{"compound": "monoclinic AuCoSe₄", "space_group": "P2₁/c", "system": "biaxial ε∥ = +1%, (001) plane", "method": "DFT-LDA", "density of states within about 0.4 eV of the Fermi energy [states/eV per atom]": 0.553}
{"compound": "tetragonal IrNdGe₃", "space_group": "I4mm", "method": "PET-OMat-S (machine-learned potential)", "atomic volume [Å3/atom]": 20.0}
{"compound": "Al4TeSe2S", "space_group": "P3m1", "method": "PBE+D3(BJ)", "hole eff. mass (directional harmonic avg.) [m_0]": 0.312, "G_Hill [GPa]": 18.25, "VRH Young's modulus [GPa]": 45.51, "single-crystal elastic constant C11 [GPa]": 90.18, "single-crystal elastic constant C12 [GPa]": 24.10}
{"compound": "monoclinic GeSSe", "space_group": "Cc", "method": "DFT-LDA", "remark": "doubtful: it includes the strain energy of another functional's geometry", "energy relative to the I212121 ordering [meV per atom]": -0.060}
{"compound": "ε-HfH₂", "space_group": "I4/mmm", "method": "DFT (PBEsol)", "incompressibility [GPa]": 157}
{"compound": "orthorhombic In₂ScY₃N₆", "space_group": "Pmmm", "system": "biaxial ε∥ = +2%, (001) plane", "method": "r2SCAN meta-GGA", "strain energy per atom [meV per atom]": 11.77, "half-trace of the in-plane stress tensor (compression negative) [GPa]": 7.133}
{"compound": "β-Si3N4", "space_group": "P63/m", "system": "+1.5% shear strain between [11-20] and [1-100]", "method": "DFT (PBEsol)", "hole eff. mass (directional harmonic avg.) [m_0]": 1.015, "strain energy per atom [meV per atom]": 0.802, "shear component of the stress tensor [GPa]": 1.644}
{"compound": "orthorhombic TiLaO₃", "space_group": "Pnma", "method": "CHGNet 0.3.0 (machine-learned potential)", "atomic volume [Å3/atom]": 12.6, "measured": "volume = 12.52 Å³/atom (diffraction)"}
{"compound": "In4Se3S", "space_group": "P3m1", "method": "PET-OMat-S+D3(BJ) (machine-learned potential)", "heat of formation [eV atom⁻¹]": -0.51}
{"compound": "trigonal Ga₂B₂N₃P", "space_group": "P3m1", "method": "PBE+D3(BJ)", "density of states within about 0.2 eV of the Fermi energy [states/eV per atom]": 0.226}
{"compound": "monoclinic Mn₃LiNaO₆", "space_group": "C2", "method": "r2SCAN+rVV10", "remark": "doubtful: it includes the strain energy of another functional's geometry", "heat of formation [eV atom⁻¹]": -2.14}
{"compound": "tetragonal Pt₂NCl", "space_group": "P4₂", "system": "biaxial ε∥ = +1.5%, (001) plane", "method": "DFT (PBE)", "remark": "doubtful", "half-trace of the in-plane stress tensor (compression negative) [GPa]": 1.704}